Simulation summary

When MgCdTe2 in P4/mmm, #123 (-1.5% uniaxial deformation along [001]) is calculated with PET-OMAD-S (machine-learned potential) (remark: without LO-TO splitting), the highest phonon wavenumber at q = 0 (without LO–TO splitting) is 187 cm^-1.
As measured, Si0.5Ge0.5 (diamond-type random alloy, Fd-3m) has a highest zone-centre phonon of 490 cm⁻¹ (film, 300 K, Raman scattering). When SiGe in P3m1, #156 (ε_biax = +1.6% in the (0001) plane) is calculated with DFT-PBE (remark: without LO-TO splitting), the highest phonon wavenumber at q = 0 (without LO–TO splitting) is 458 cm^-1.
When Cs2CuAsI6 in Fm-3m, #225 is calculated with DFT-PBE (remark: without LO-TO splitting), the highest phonon wavenumber at q = 0 (without LO–TO splitting) is 126 cm^-1.
We ran DFT-PBEsol on GaAlAsSb in P3m1 (+3.6% shear strain between [1-100] and [0001]) (remark: without LO-TO splitting) and found that its highest phonon wavenumber at q = 0 (without LO–TO splitting) is 354 cm^-1.
When WTeO6 in P4/mmm, #123 is calculated with SevenNet-0 (machine-learned potential) (remark: without LO-TO splitting), the highest phonon wavenumber at q = 0 (without LO–TO splitting) is 936 cm^-1.
We ran PET-MAD-S 1.6 (machine-learned potential) on MgLa4HgSe8 in I-4, #82 (remark: without LO-TO splitting) and found that its highest phonon wavenumber at q = 0 (without LO–TO splitting) is 203 cm^-1.
We ran DFT-PBE on InAlN2 in P3m1, #156 (+2% uniaxial deformation along [0001]) (remark: without LO-TO splitting) and found that its highest phonon wavenumber at q = 0 (without LO–TO splitting) is 669 cm^-1.
We ran MACE-MPA-0 (machine-learned potential) on WHfCAl in R3m, #160 (fixed WTiCAl cell) (remark: without LO-TO splitting) and found that its highest phonon wavenumber at q = 0 (without LO–TO splitting) is 586 cm^-1.
We ran DFT-PBE on LiMg2Pt in Fm-3m, #225 (remark: without LO-TO splitting) and found that its highest phonon wavenumber at q = 0 (without LO–TO splitting) is 377 cm^-1.
We ran PET-OMAD-S (machine-learned potential) on Ge3Si in C2/m, #12 (ε_biax = -1.6% in the (100) plane) (remark: without LO-TO splitting) and found that its highest phonon wavenumber at q = 0 (without LO–TO splitting) is 464 cm^-1.
We ran DFT-PBE on ScCuOTe in Pmm2, #25 (remark: without LO-TO splitting) and found that its highest phonon wavenumber at q = 0 (without LO–TO splitting) is 396 cm^-1.
We ran DFT (LDA) on cubic zirconium(III) nitride (remark: without LO-TO splitting) and found that its highest phonon wavenumber at q = 0 (without LO–TO splitting) is 513 cm^-1.
We ran MACE-MPA-0 (machine-learned potential) on CrMnV2O8 in C2/m, #12 (remark: without LO-TO splitting) and found that its highest phonon wavenumber at q = 0 (without LO–TO splitting) is 873 cm^-1.
We ran MACE-MPA-0 (machine-learned potential) on Ru5Pt in P-6m2, #187 (remark: without LO-TO splitting) and found that its highest phonon wavenumber at q = 0 (without LO–TO splitting) is 221 cm^-1.
We ran WC on PbCd2SSe2 in P-3m1, #164 (ε_biax = +3.6% in the (0001) plane, all other strains zero) (remark: without LO-TO splitting) and found that its highest phonon wavenumber at q = 0 (without LO–TO splitting) is 193 cm^-1.
When CuZn in Pm-3m, #221 (fixed AuZn cell) is calculated with DFT-r2SCAN (remark: without LO-TO splitting), the highest phonon wavenumber at q = 0 (without LO–TO splitting) is 110 cm^-1.
When HgCdSTe in P3m1, #156 (fixed HgZnSTe cell) is calculated with MACE-MPA-0 (machine-learned potential) (remark: without LO-TO splitting), the highest phonon wavenumber at q = 0 (without LO–TO splitting) is 260 cm^-1.
We ran PBEsol+D3(BJ)-ATM on In2GaAlS6 in P-6m2, #187 (remark: without LO-TO splitting) and found that its highest phonon wavenumber at q = 0 (without LO–TO splitting) is 460 cm^-1.
Measurements on La2O3 (P-3m1) find a highest zone-centre phonon of 408 cm⁻¹ (single crystal, Raman spectroscopy). When lanthanum sesquioxide in P-3m1, #164 is calculated with PET-MAD-S 1.6 (machine-learned potential) (remark: without LO-TO splitting), the highest phonon wavenumber at q = 0 (without LO–TO splitting) is 444 cm^-1.
We ran rigid-ion Morse (force field) on scandium orthoaluminate in P4/mbm, #127 (remark: without LO-TO splitting) and found that its highest phonon wavenumber at q = 0 (without LO–TO splitting) is 875 cm^-1.
When Sc5InN6 in P-3m1, #164 is calculated with DFT-PBEsol (remark: without LO-TO splitting), the highest phonon wavenumber at q = 0 (without LO–TO splitting) is 639 cm^-1.
We ran DFT-PBE on TaInO2 in P-6m2, #187 (remark: without LO-TO splitting) and found that its highest phonon wavenumber at q = 0 (without LO–TO splitting) is 547 cm^-1.
We ran PBE+D3(BJ) on tetragonal bismuth(III) oxychloride (+1.5% uniaxial deformation along [110]) (remark: without LO-TO splitting) and found that its highest phonon wavenumber at q = 0 (without LO–TO splitting) is 460 cm^-1.
When In5PAs4 in Cm, #8 is calculated with GFN1-xTB (tight binding) (remark: without LO-TO splitting), the highest phonon wavenumber at q = 0 (without LO–TO splitting) is 330 cm^-1.
We ran DFT-PBEsol on niobium hemicarbide in P-3m1, #164 (ε_biax = +0.8% in the (0001) plane) (remark: without LO-TO splitting) and found that its highest phonon wavenumber at q = 0 (without LO–TO splitting) is 623 cm^-1.
We ran DFT-PBE on HfMo3N4 in P2/m (remark: without LO-TO splitting) and found that its highest phonon wavenumber at q = 0 (without LO–TO splitting) is 596 cm^-1.
When MgCdHgS3 in P3m1, #156 is calculated with r2SCAN+rVV10 (remark: without LO-TO splitting), the highest phonon wavenumber at q = 0 (without LO–TO splitting) is 359 cm^-1.
We ran EAM (force field) on W3Re in Immm, #71 (+3% uniaxial deformation along [001]) (remark: without LO-TO splitting) and found that its highest phonon wavenumber at q = 0 (without LO–TO splitting) is 295 cm^-1.
When NaTaS3 in R3c, #161 is calculated with MACE-MPA-0+D3(BJ) (machine-learned potential) (remark: without LO-TO splitting), the highest phonon wavenumber at q = 0 (without LO–TO splitting) is 476 cm^-1.
When α-Ti in P63/mmc (-1.6% biaxial strain in the (0001) plane) is calculated with DFT-PBE (remark: without LO-TO splitting), the highest phonon wavenumber at q = 0 (without LO–TO splitting) is 184 cm^-1.
We ran bond-order (force field) on CdZnTe2 in R3m (+1% biaxial strain in the (0001) plane) (remark: without LO-TO splitting) and found that its highest phonon wavenumber at q = 0 (without LO–TO splitting) is 223 cm^-1.
In the lab, LiNbO3 (R-3) at ambient pressure shows a highest zone-centre phonon of 738 cm⁻¹ (powder, Raman scattering). When ferroelectric LiNbO3 in R3c (at 6 GPa) is calculated with DFT-PBEsol (remark: without LO-TO splitting), the highest phonon wavenumber at q = 0 (without LO–TO splitting) is 894 cm^-1.